[DFT-r2SCAN] Ga3AlSb3N (Pmm2): volume = 23.0 Å³ per atom
[DFT-PBEsol] triclinic Sr2MgMoO6 (strontium magnesium molybdenum oxide) (P-1, triclinic): volume = 12.2 Å³ per atom; vs experiment: volume = 12.29 Å³/atom (diffraction)